[DFT (PBEsol)] Al in Fm-3m: electronic density of states near the Fermi level (within about 0.2 eV) = 0.391 states/eV per atom, ⟨vF⟩ = 14.95 10⁵ m/s, GH = 34.63 GPa, VRH Young's modulus = 91.20 GPa, C11 = 122.0 GPa, C12 = 63.49 GPa [experimental value: shear modulus = 26 GPa (fcc), Young's modulus = 69 GPa (bulk), C11 = 108.2 GPa (fcc, single crystal, 298 K), C12 = 62 GPa (fcc, single crystal, 298 K)]
[PBE+D3] B1 ZnSe: V/N = 18.8 Å³/atom [experimental value: ZnSe (F-43m): volume = 22.76 Å³/atom (diffraction)]
[DFT-LDA] TiAgAl2 in P4/mmm: V/N = 15.3 Å³/atom
[GFN1-xTB (tight binding)] Si2GeSn in P-4m2, biaxially strained by +1% in the (001) plane: V/N = 25.1 Å³/atom
[DFT-LDA] tetragonal CaC2: calculated energy gap = 0.82 eV
[r2SCAN meta-GGA] rock-salt SrO in Fm-3m: calculated energy gap = 3.75 eV [experimental value: band gap = 6.0 eV]
[rSCAN] wurtzite MgSe: calculated Eg^dir = 3.304 eV [experimental value: MgSe (zinc blende, F-43m): band gap = 4.05 eV (300 K)]
[DFT (PBEsol)] Rb2IBr in P4/mmm: V/N = 44.6 Å³/atom
[PW91] KZnAs in P6_3/mmc, uniaxial [0001] strain of +0.5%: calculated Eg^dir = 0.411 eV
[r2SCAN meta-GGA] AuGa2 in Fm-3m, -2.4% uniaxial strain along [001]: V/N = 18.9 Å³/atom [experimental value: unstrained AuGa2 (Fm-3m): volume = 18.57 Å³/atom (diffraction)]
[DFT (PBE)] Zn4Se3S in P-43m: V/N = 22.7 Å³/atom
[PBE+SOC] rock-salt NbC in Fm-3m: electronic density of states near the Fermi level (within about 0.4 eV) = 0.359 states/eV per atom
[PET-OMAD-S (machine-learned potential)] LiAg2Ge in Fm-3m: V/N = 15.6 Å³/atom [experimental value: volume = 15.82 Å³/atom (diffraction)]
[r2SCAN meta-GGA] hcp Y in P6_3/mmc, under an applied pressure of 1.5 GPa: phonon contribution to the basal-plane electrical resistivity at 300 K = 91.17 uOhm cm, e-ph resistivity at 300 K (I ∥ c) = 37.04 uOhm cm, electron-phonon coupling constant λ = 0.776, electron mean free path λ (300 K) = 1.896 nm [experimental value: Y (P63/mmc) at ambient pressure: resistivity = 72.5 μΩ cm (single crystal, in the basal plane, 298 K); Y (α, P63/mmc) at ambient pressure: resistivity = 35.5 μΩ cm (single crystal, along c, 298 K), electron–phonon coupling constant = 0.3]
[DFT-LDA] rock-salt SrTe: hole conductivity effective mass (directional harmonic mean) = 0.305 m_0
[DFT (PBE)] rock-salt NaF (remark: doubtful): hole conductivity effective mass (directional harmonic mean) = 2.493 m_0